TiAu2 in I4/mmm; LDA; spin moment of Ti: 0.20 μB
monoclinic double perovskite strontium yttrium niobate; HSEsol; formation energy: -3.30 eV/atom
HoIr2 in Fd-3m; RPBE; formation energy: -0.81 eV/atom
rock-salt YbSe in Fm-3m; rVV10; volume: 25.3 Å³/atom; vs lab value: volume = 22.67 Å³/atom (diffraction)